Formula & Space group & System & Method & Remark & Result & expt. \\
\hline
CsTi9Al2Bi3 & P-3m1, no. 164 & - & r²SCAN+rVV10 & - & B_0 51 GPa & - \\
NiSiF6 & R-3, no. 148 & - & r²SCAN+U & - & density ρ 3.86 g/cm³; E_compound − E_competing phases -25 meV per atom & - \\
AuSb16F47 & P1, no. 1 & - & optB86b-vdW & - & density ρ 4.82 g/cm³; E_compound − E_competing phases 31 meV per atom & - \\
Tb5Ag2Sb (131) & Fmmm, no. 69 & - & r²SCAN+rVV10 & - & surface energy 1.19 J/m2 & - \\
Ag16Al15ReSe24S8 & P1, no. 1 & - & r²SCANh & - & volume per atom 23.7 A^3/atom & - \\
Mg5OsTe36O78 & P3, no. 143 & - & r²SCAN & - & density ρ 5.92 g/cm³; E_compound − E_competing phases 24 meV per atom; cohesion energy 3.88 eV per atom & - \\
NiHg2S & R3m, no. 160 & - & r²SCAN & - & heat of formation -0.11 eV per atom & - \\
Pr2ScNbO7 & Imma, no. 74 & - & r²SCAN & 4f moments left out & net spin moment 0.00 μ_B/atom & - \\
LuAl(BO3)2 & R-3 & - & HSE & - & calculated minimum direct energy gap 7.87 eV; calculated E_g (with SOC) 7.74 eV & - \\
Na2ZrO3 & C2/c, no. 15 & - & G0W0 with spin-orbit coupling & - & calculated VBM–CBM gap 7.13 eV & - \\
Ir2PbSn3Ge2 & P2_1/c, no. 14 & - & r²SCAN & - & heat of formation -0.11 eV per atom & - \\
Ag3SiO4 & R3c & - & r²SCAN & - & G 23 GPa; modulus of elasticity 65 GPa & - \\
TiNi5Te2 & I4/mmm & - & r²SCAN & - & heat of formation -0.34 eV per atom & - \\
Ba12Mg2ZrAs8Se4 & P2, no. 3 & - & r²SCAN+rVV10 & - & net spin moment 0.00 μ_B/atom & - \\
Bi2Mg16Cd7Te23 & P1, no. 1 & - & HSEsol & - & calculated VBM–CBM gap 1.57 eV & - \\
β-NbO(PO4) & P2_1/c, no. 14 & - & HSE & - & calculated minimum direct energy gap 3.88 eV; calculated E_g (with SOC) 3.88 eV; density ρ 3.35 g/cm³; E_compound − E_competing phases -44 meV per atom & - \\
FeSi-type RuSi (100) & - & - & BEEF-vdW, on RPBE's structures & - & H adsorption energy (BEEF-vdW) -0.17 eV & - \\
Zr2Ni7 & C2/m, no. 12 & - & r²SCAN & - & volume per atom 12.6 A^3/atom & volume = 12.76 Å³/atom (diffraction) \\
Ti2C (001) & I4_1/amd, no. 141 & - & r²SCAN & - & E_vac − E_F 3.94 eV & - \\
MgVO2 & R-3m & - & r²SCAN & - & density ρ 4.67 g/cm³; E_compound − E_competing phases 17 meV per atom; cohesion energy 5.62 eV per atom & - \\
Ca2SnTe3 & P-3m1, no. 164 & interstitial hydrogen atom & r²SCAN+rVV10, against HSE06's band edges & - & depth of the donor charge transition level from the CBM 1.31 eV; acceptor ionization energy 0.45 eV; min(E_T − E_V, E_C − E_T) for the deepest defect level 0.45 eV; formation energy of interstitial H⁺ with the Fermi level at the valence band maximum 1.55 eV & - \\
MgCdZn2Se4 & I-4, no. 82 & - & the study of doping limits (r²SCAN, against HSE06's band edges) & - & p-type pinning level E_pin − E_VBM -0.10 eV; upper limit of the Fermi level under n-type doping, measured down from the CBM -0.29 eV; higher of the two doping limits, each measured into the gap from its band edge -0.10 eV & - \\
RaCuO2 & P4/mmm, no. 123 & - & r²SCAN+U & - & heat of formation -1.70 eV per atom & - \\
Cs6K2Zr4Ti12O35Te & P1, no. 1 & - & r²SCAN & - & heat of formation -3.08 eV per atom & - \\